DFT results

- HfTaMoSi6 in P2: MACE-MPA-0 (machine-learned potential) shear modulus (Hill average) 128.1 GPa, Young's modulus (Hill average) 320.7 GPa, Poisson's ratio (Hill average) 0.252, longitudinal speed of sound in a polycrystal 7.021 km/s, transverse speed of sound in a polycrystal 4.042 km/s, elastic Debye temperature 545.7 K
- PtAgCuAl in Pmmm, orthorhombic: EAM (force field) (remark: doubtful: it relaxed to a cell whose proportions differ from the given one's by over 8%) shear modulus (Hill average) 52.47 GPa, Young's modulus (Hill average) 140.2 GPa
- cubic perovskite KMnF₃: SevenNet-0 (machine-learned potential) shear modulus (Hill average) 26.55 GPa, Young's modulus (Hill average) 68.55 GPa, Poisson's ratio (Hill average) 0.291, longitudinal speed of sound in a polycrystal 5.274 km/s, transverse speed of sound in a polycrystal 2.865 km/s, elastic Debye temperature 381.6 K [expt.: shear modulus = 32.5 GPa (VRH average of elastic constants of Aleksandrov et al.), Poisson's ratio = 0.294 (cubic perovskite, 298 K, Hill average of single-crystal elastic constants, ultrasonic pulse), longitudinal speed of sound = 5.581 km/s (perovskite, single crystal, 298 K, Hill average of single-crystal constants, ultrasonic pulse), transverse speed of sound = 3.08 km/s (perovskite structure, polycrystal), Debye temperature = 418 K (295 K, from elastic constants)]
- Ga₂Al₅As₇ in C2, monoclinic, C2 ordering, 48% unlike pairs: MACE-MPA-0+D3(BJ) (machine-learned potential) shear modulus (Hill average) 35.58 GPa, Young's modulus (Hill average) 93.69 GPa
- Be₃Cd₂Zn₂Se₇ in R3m, rhombohedral: MACE-MPA-0+D3(BJ) (machine-learned potential) shear modulus (Hill average) 25.15 GPa, Young's modulus (Hill average) 66.78 GPa, elastic constant C11 98.49 GPa, elastic constant C12 44.96 GPa, elastic constant C13 40.95 GPa, elastic constant C33 134.8 GPa
- delta-AuSn in P6₃/mmc, hexagonal: MACE-MPA-0 (machine-learned potential) shear modulus (Hill average) 14.97 GPa, Young's modulus (Hill average) 42.04 GPa, elastic constant C11 90.94 GPa, elastic constant C12 71.05 GPa, elastic constant C13 55.96 GPa, elastic constant C33 112.5 GPa [expt.: Young's modulus = 71 GPa (δ, polycrystal, resonance)]
- GaP in P6₃mc, hexagonal, in the unit cell of InP: DFT-PBE (remark: doubtful) shear modulus (Hill average) 31.79 GPa, Young's modulus (Hill average) 61.18 GPa, elastic constant C11 63.24 GPa, elastic constant C12 -0.93 GPa, elastic constant C13 -5.47 GPa, elastic constant C33 67.94 GPa [expt.: unstrained GaP (F-43m): Young's modulus = 140 GPa; unstrained GaP (zincblende, F-43m): shear modulus = 58 GPa (isotropic polycrystal average)]
- IrCo3Si4 in R3: DFT-PBE shear modulus (Hill average) 96.62 GPa, Young's modulus (Hill average) 253.6 GPa, elastic constant C11 347.5 GPa, elastic constant C12 159.4 GPa, elastic constant C13 156.0 GPa, elastic constant C33 391.6 GPa
- Al5P4As in R3m: SevenNet-l3i5+D3(BJ) (machine-learned potential) shear modulus (Hill average) 39.37 GPa, Young's modulus (Hill average) 103.3 GPa, elastic constant C11 156.5 GPa, elastic constant C12 66.72 GPa, elastic constant C13 53.61 GPa, elastic constant C33 163.9 GPa
- Na₂Nb₄O₁₁ in C2/m, monoclinic: SevenNet-0+D3(BJ) (machine-learned potential) shear modulus (Hill average) 22.83 GPa, Young's modulus (Hill average) 60.10 GPa, Poisson's ratio (Hill average) 0.316, longitudinal speed of sound in a polycrystal 4.647 km/s, transverse speed of sound in a polycrystal 2.409 km/s, elastic Debye temperature 327.4 K
- CsMgBi in P4/nmm, tetragonal: PET-OMAD-S (machine-learned potential) shear modulus (Hill average) 10.61 GPa, Young's modulus (Hill average) 26.09 GPa, elastic constant C11 37.01 GPa, elastic constant C12 5.29 GPa, elastic constant C13 9.76 GPa, elastic constant C33 22.87 GPa
- Sn4S7Se in R3m: DFT (LDA) shear modulus (Hill average) 27.81 GPa, Young's modulus (Hill average) 68.83 GPa, elastic constant C11 83.19 GPa, elastic constant C12 24.55 GPa, elastic constant C13 21.12 GPa